DFT (PBEsol) predicts that hcp Ag (initially HCP) has a volumetric mass density of 10.70 g cm⁻³, a mean distance to the closest neighbouring atom of 2.870 Å, a cell length a of 2.873 Å, a cell length c of 4.684 Å and a minimum Ag–neighbor distance d_min of 2.870 Å. When it is measured, a = 2.93, c = 4.79 Å (diffraction). When Ag (phase not stated) is measured, the density is 10.5 g/cm³ (293 K, cubic). MACE-MPA-0 (machine-learned potential) gives rhombohedral ordered In₁.₅Ga₀.₅O₃ [No. 148] (R3̄ site ordering, fraction of unlike pairs = 50%) an E_f of -1.8 eV/atom. SevenNet-l3i5 (machine-learned potential) gives hexagonal W₂MoN₃ [No. 187] (remark: without LO-TO splitting) a highest phonon wavenumber at q = 0 (without LO–TO splitting) of 580 1/cm. PET-OMat-S (machine-learned potential) predicts that orthorhombic In₃AlN₃Sb [No. 25] ([100]–[001] shear strain: +2.4%) has an E_strained − E_unstrained of 1.700 meV per atom and a shear stress σ_s of 1.157 GPa. PBE+D3(BJ) gives rhombohedral WSSe [No. 160] a cell volume per atom of 19 Å³ per atom. DFT (PBE) gives hexagonal LiCNS [No. 186] an elastic stiffness coefficient c13 of 8.72 GPa, an elastic stiffness coefficient c33 of 60.81 GPa, an elastic stiffness coefficient c44 of 3.88 GPa, a Voigt-Reuss-Hill Poisson ratio ν_VRH of 0.338, a polycrystalline longitudinal sound velocity of 4.134 km s⁻¹ and a polycrystalline shear wave velocity of 2.045 km s⁻¹. DFT-LDA predicts that CrMoO6 [P4/mmm] (at 7.5 GPa) (remark: doubtful) has a cell volume per atom of 12 Å³ per atom. PBE+D3(BJ) gives monoclinic ordered GaSe₀.₈₇₅S₀.₁₂₅ [No. 8] ([100]–[010] shear strain: +1.5%) a computed energy band gap of 0.9 eV.